1. TiWRh3Co3 (space group P-4m2, no. 115), W_{Co}^{×} (next to 2 Co, 6 Rh, 2 Ti and 2 W), 32 atoms per supercell: r2SCAN average nearest-neighbor outward relaxation at the defect site 0.044 Å, largest atomic shift in the host crystal 0.082 Å
2. CaZr2Pd9 (space group P4/mmm, no. 123), Ta_{Zr}, substituted fraction x = 1/4: PBEsol substitutional energy 1.10 eV
3. UN (space group Fm-3m): r2SCAN (remark: doubtful) V/N 14.6 Å³/atom [expt.: volume 14.62 Å³/atom (diffraction)]
4. At2Br (space group C2, no. 5), sheet, 1-layer: LDA calculated smallest valence-to-conduction band gap at the same k-point 0.698 eV
5. Mg5Pd6Sn (001) surface (space group P2/m, no. 10), 6.6-Å-thick slab: r2SCAN+rVV10 surface energy γ 1.43 J/m^2
6. WMoS4 (space group Amm2), V substituting for W, 25% V: r2SCAN+D3(BJ) calculated largest E_g near the Fermi energy 0.831 eV, calculated gap between the highest occupied and lowest unoccupied levels 0.000 eV [expt.: undoped WMoS4 (alloy, P63/mmc): band gap 1.4 eV (photoluminescence at ambient conditions)]
7. B19 TiAu (100) surface, 13.8-Å-thick slab: HSE12s (remark: doubtful: the cells may be in different spin or electronic states, so their differences needn't come from the stated change) total magnetic moment per atom 0.82 μB/atom
8. InGa2TeSe2 (space group P1), Br substituting for Se (site 4 of 4), 1 in 12: PET-OMat-S+D3(BJ) (machine-learned potential) substitutional energy 0.06 eV
9. TiSi4C5 (space group Cm, no. 8), P_{C} (site 3 of 5), 10% P doping: r2SCAN lattice parameter along the a axis 10.64 Å, lattice parameter b 3.175 Å, lattice parameter c 7.868 Å, average distance from the dopant site to its 4 nearest neighbors 2.203 Å, ΔV_atom/V_atom 5.792 %
10. tetragonal BaO2 (100) surface, 9.4-Å-thick slab: HSE12 calculated smallest valence-to-conduction band gap at the same k-point 3.199 eV
11. Ag4In2SbAsSe8 (space group Cm): PET-MAD-S 1.6 (machine-learned potential) ΔH_f -0.28 eV per atom
12. Si2Te3, Te_{Si}^{×} (4-fold site) in a sheet, 30 atoms per supercell: HSE06 (remark: doubtful) WF 4.54 eV
13. Cu2ZnGeS3Te (space group Cm), Mn substituting for Cu, 1 in 8: r2SCAN (remark: doubtful: the moment doesn't fit the electron count, so bands are partly filled on this k-mesh) net spin magnetic moment per cell 4.476 μB, maximum atom-resolved spin moment 4.212 μB
14. Sc2Co3Al (space group P63/mmc): PBEsol (remark: without LO-TO splitting) highest phonon wavenumber at q = 0 (without LO–TO splitting) 393 cm^-1
15. VMo4Si10 (space group I4/mmm, no. 139), As_{Si} (site 1 of 5), 10% As doping: PBEsol density of states N(E) averaged over approximately E_F ± 0.4 eV 0.181 states/eV per atom
16. MgY5Sc4 (space group P4/mmm, no. 123): WC (remark: doubtful: it includes the strain energy of another functional's geometry) ΔH_f 0.03 eV per atom
17. In5Ga3TeSe7 (space group Pm, no. 6), As_{Se} (site 1 of 7), 7.14% As doping: r2SCAN+D3(BJ) lattice parameter along the a axis 6.937 Å, lattice parameter b 3.979 Å, lattice parameter c 16.47 Å, average distance from the dopant site to its 3 nearest neighbors 2.570 Å, ΔV_atom/V_atom -0.424 %
18. NbW4MoC6 (space group P-6m2): PBEsol density of states N(E) averaged over approximately E_F ± 0.4 eV 0.278 states/eV per atom
19. Fe4Co3 (space group R-3m), (0001) surface, 11.3 Å film: r2SCAN+rVV10 total magnetic moment per atom 2.44 μB/atom
20. Ge3Si (space group Pmma, no. 51), As_{Ge} (site 1 of 3), substituted fraction x = 1/24: r2SCAN+SOC substitutional energy 0.63 eV
21. CdHg2ZnS4 (100) surface (space group I-42m, no. 121), 8.6-Å-thick slab: HISS+SOC calculated electronic band gap 2.29 eV
22. Te2Se (space group P63mc, no. 186), sheet, 1-layer: r2SCAN+D3(BJ) cleaving energy 0.36 J/m^2
23. CsAuSe2S (space group C2/c, no. 15): PET-OMat-S (machine-learned potential) ΔH_f -0.49 eV per atom
24. Cd7S5Se2 (space group I-4m2, no. 119): HSE06 calculated largest E_g near the Fermi energy 1.824 eV, calculated gap between the highest occupied and lowest unoccupied levels 1.824 eV